monoclinic Ba1 S3 Si1 [C2/c, No. 15] was studied in r2SCAN+rVV10 and r2SCAN, where its electron Frohlich coupling equals 3.88, its electron polaron binding equals 114 meV, its hole Frohlich coupling equals 3.49, its hole polaron binding equals 102 meV, its hole polaron mass equals 3.2 m_e and its mean longitudinal polar phonon equals 28 meV.
rhombohedral scandium vanadium molybdenum oxide Sc2VMoO6 [R3, No. 146] (calculated at 600 K) was studied in r2SCAN+U, where its cubic forces at classical thermal displacements percent of harmonic equals 20, its four phonon percent of heat carrying phonons scattering equals 6 and its tunnelling percent of conductivity equals 9.
Holes in Bi4V2O11 [Cm] was studied in HSE06 with spin–orbit coupling, where its Seebeck coefficient at 600 K (doping 1e+18 per cm³) equals 737 μV/K, its Seebeck coefficient at 600 K (doping 1e+19 per cm³) equals 539 μV/K, its Seebeck coefficient at 600 K (doping 1e+20 per cm³) equals 342 μV/K and its Seebeck coefficient at 600 K (doping 1e+21 per cm³) equals 154 μV/K.
orthorhombic calcium titanium oxide CaTi5O11 [Pnma, No. 62] was studied in r2SCAN meta-GGA, where its static permittivity equals 31.4.
Within r2SCAN meta-GGA, KCuHfS3 [Cmcm] is found to have a vibrational free energy (50 K) of 34 meV/atom, a vibrational free energy (100 K) of 30 meV/atom, a vibrational free energy (200 K) of 11 meV/atom, a vibrational free energy (298 K) of -18 meV/atom, a vibrational free energy (600 K) of -149 meV/atom and a vibrational free energy (1000 K) of -383 meV/atom.
Within r2SCAN meta-GGA, trigonal calcium zinc oxide CaZn7O8 [P3m1, No. 156] (calculated at 300 K) is found to have a lattice thermal conductivity within one 100 nm grain (a) of 7.5 W/(m K), a lattice thermal conductivity within one 100 nm grain (b) of 7.5 W/(m K) and a lattice thermal conductivity within one 100 nm grain (c) of 8.8 W/(m K).
Rb2AgHg2Cl8 [C2/m] was studied in r2SCAN+rVV10, where its vibrational free energy (50 K) equals 22 meV/atom, its vibrational free energy (100 K) equals 14 meV/atom, its vibrational free energy (200 K) equals -16 meV/atom, its vibrational free energy (298 K) equals -56 meV/atom, its vibrational free energy (600 K) equals -224 meV/atom and its vibrational free energy (1000 K) equals -506 meV/atom.
Zn3Se2S [Cc] (at 600 K) was studied in r2SCAN meta-GGA, where its median free path (heat carriers) equals 95 nm, its median speed (heat carriers) equals 2.4 km/s and its median lifetime (heat carriers) equals 34 ps.
Within HSE06 hybrid DFT, monoclinic C1 K1 N5 O2 [P2_1/c, No. 14] is found to have an electronic permittivity of 2.43, a refractive index of 1.56, a birefringence of 0.325, a reflectance below the gap of 0.047 and an electronic polarisability of 9.71 Å³ per formula unit.
Within r2SCAN meta-GGA, rhombohedral magnesium ruthenium oxide Mg3RuO6 [R-3, No. 148] (calculated at 300 K) (remark: metallic, and in good metals electrons carry most of the heat; the lattice part leaves out scattering by electrons, so may be too high) is found to have a lattice thermal conductivity (a) of 3.5 W/(m K), a lattice thermal conductivity (b) of 3.5 W/(m K) and a lattice thermal conductivity (c) of 3.0 W/(m K).
Within r2SCAN+U, MgNiP2O7 [C2] (remark: without LO-TO splitting) is found to have a top optical phonon of 1145 cm-1.
rhombohedral scandium indium sulfide ScInS2 [R-3m, No. 166] was studied in HSE06 with spin–orbit coupling, where its undoped conductivity over relaxation time (600 K) equals 0.0023 ×10¹⁸ per Ω m s and its undoped conductivity over relaxation time (900 K) equals 0.059 ×10¹⁸ per Ω m s.
tetragonal cadmium zinc selenide CdZn3Se4 [P-4m2, No. 115] was studied in r2SCAN with spin–orbit coupling, where its undoped conductivity over relaxation time (900 K) equals 0.00050 ×10¹⁸ per Ω m s.
GeAsP [P21] was studied in HSE06 with spin–orbit coupling, where its undoped carriers of each sign (900 K) equals 1.2e+16 per cm³.
perovskite CaZrS3 was studied in r2SCAN with spin–orbit coupling, where its undoped Seebeck coefficient with scattering by density of states (900 K) equals 322 μV/K.
Within r2SCAN meta-GGA, orthorhombic copper indium oxide Cu2In2O5 [Pna2_1, No. 33] is found to have a compliances at 0 K (S11) of 5.31 1/TPa, a compliances at 0 K (S22) of 6.25 1/TPa, a compliances at 0 K (S33) of 5.23 1/TPa, a compliances at 0 K (S12) of -1.34 1/TPa, a compliances at 0 K (S13) of -1.81 1/TPa and a compliances at 0 K (S23) of -1.71 1/TPa.
monoclinic scandium gallium nitride ScGa7N8 [Cm, No. 8] (calculated at 600 K) was studied in r2SCAN meta-GGA, where its frequency below which heat is carried (50%) equals 96 cm-1 and its frequency below which heat is carried (90%) equals 198 cm-1.
Within r2SCAN with spin–orbit coupling, electrons in Au2SbS2 [C2/m] (remark: The undoped crystal's own electrons and holes change the coefficient by 10 μV/K or more up to 10¹⁹ per cm³ at 900 K, and the second set's often at heavier doping and lower temperature too. Those values hang on the gap, and on giving electrons and holes the same relaxation time. r2SCAN usually makes a gap too narrow. HSE06 gives these bands a gap of 1.18 eV) is found to have a Seebeck coefficient at 300 K (doping 1e+18 per cm³) of -483 μV/K, a Seebeck coefficient at 300 K (doping 1e+19 per cm³) of -286 μV/K and a Seebeck coefficient at 300 K (doping 1e+20 per cm³) of -97 μV/K.
MgAl2Te4 [I-4] was studied in r2SCAN and r2SCAN+rVV10, where its highest polar longitudinal frequency equals 345 cm-1.
Within r2SCAN meta-GGA, rhombohedral molybdenum oxide MoO3 [R3c, No. 161] is found to have a nearest neighbours (Mo–O) of 1.75 Å.
Within r2SCAN meta-GGA, tetragonal yttrium cobalt aluminum germanide Y2CoAl4Ge2 [I4/mmm, No. 139] is found to have an electron phonon coupling lambda of 0.16, a three lowest branches share of lambda of 19 %, a superconducting temperature of 0.00 K, a superconducting temperature anisotropic of 0.00 K, a Sommerfeld coefficient with phonon enhancement of 4.8 mJ/(K² mol of formula units) and a states of both spins at Fermi level of 0.20 per eV per atom.
Within r2SCAN+rVV10, cubic silver niobium selenide Ag3NbSe4 [P-43m, No. 215] is found to have a mean phonon frequency (Ag) of 92 cm-1, a mean phonon frequency (Nb) of 213 cm-1 and a mean phonon frequency (Se) of 156 cm-1.
monoclinic Ba6 S5 Se1 [C2/m, No. 12] (calculated at 600 K) was studied in r2SCAN+rVV10, where its lattice thermal conductivity within one 100 nm grain (a) equals 1.7 W/(m K), its lattice thermal conductivity within one 100 nm grain (b) equals 1.6 W/(m K) and its lattice thermal conductivity within one 100 nm grain (c) equals 1.7 W/(m K).
Within HSE06 with spin–orbit coupling, electron transport in chalcopyrite InGaSb2 is found to have a Seebeck coefficient at 900 K (doping 1e+18 per cm³) of -248 μV/K, a Seebeck coefficient at 900 K (doping 1e+19 per cm³) of -205 μV/K and a Seebeck coefficient at 900 K (doping 1e+20 per cm³) of -160 μV/K.
Within r2SCAN meta-GGA, Zr2Ga [I4/mcm] is found to have a phonon-limited resistivity at 300 K of 39.0 μΩ cm.
Within HSE06 hybrid DFT, monoclinic S4 Te3 Y4 [C2/m, No. 12] is found to have an electronic permittivity of 7.18, a refractive index of 2.68, a birefringence of 0.312, a reflectance below the gap of 0.208 and an electronic polarisability of 48.6 Å³ per formula unit.
Within r2SCAN with spin–orbit coupling, holes in half-Heusler HfIrBi (remark: The undoped crystal's own electrons and holes change the coefficient by 10 μV/K or more up to 10¹⁹ per cm³ at 300 K, up to 10²⁰ at 600 K and up to 10²⁰ at 900 K, and the second set's often at heavier doping and lower temperature too. Those values, of which some even have their sign reversed, hang on the gap, and on giving electrons and holes the same relaxation time. HSE06 gives these bands no gap) is found to have a highest power factor over relaxation time (with a coefficient of at least 100 microvolt per K, 300 K) of 5.2 ×10¹⁰ W/(m K² s) and a highest power factor over relaxation time (with a coefficient of at least 100 microvolt per K, 600 K) of 21 ×10¹⁰ W/(m K² s).
tetragonal silver cadmium oxide Ag2CdO4 [I4_1/amd, No. 141] (calculated at 600 K) was studied in r2SCAN meta-GGA, where its median free path (heat carriers) equals 12 nm, its median speed (heat carriers) equals 3.5 km/s and its median lifetime (heat carriers) equals 2.6 ps.
Within r2SCAN meta-GGA, orthorhombic barium yttrium copper oxide Ba2YCu4O8 [Cmmm, No. 65] is found to have a volume of 13.4 Å³/atom. In the lab, it shows a volume of 13.49 Å³/atom (295 K, diffraction).
Within r2SCAN meta-GGA, monoclinic Mg1 O10 P2 Ti2 [P2_1/c, No. 14] is found to have a rms displacement along one axis at 298 K (Mg) of 0.079 Å, a rms displacement along one axis at 298 K (Ti) of 0.064 Å, a rms displacement along one axis at 298 K (P) of 0.062 Å and a rms displacement along one axis at 298 K (O) of 0.087 Å.
Within r2SCAN+rVV10 and r2SCAN, BaYCuTe3 [Cmcm] is found to have a mean longitudinal polar phonon of 18 meV.
Within r2SCAN+rVV10 and r2SCAN, tetragonal magnesium gallium tin arsenide MgGa2SnAs4 [I-42m, No. 121] is found to have a largest longitudinal e of 0.07 C/m², a largest longitudinal d of 0.8 pC/N, a largest shear d of 2.6 pC/N, a size of hydrostatic d of 0.0 pC/N, a largest longitudinal g of 6.5 mV m/N and a largest thickness coupling k2 of 0.0 %.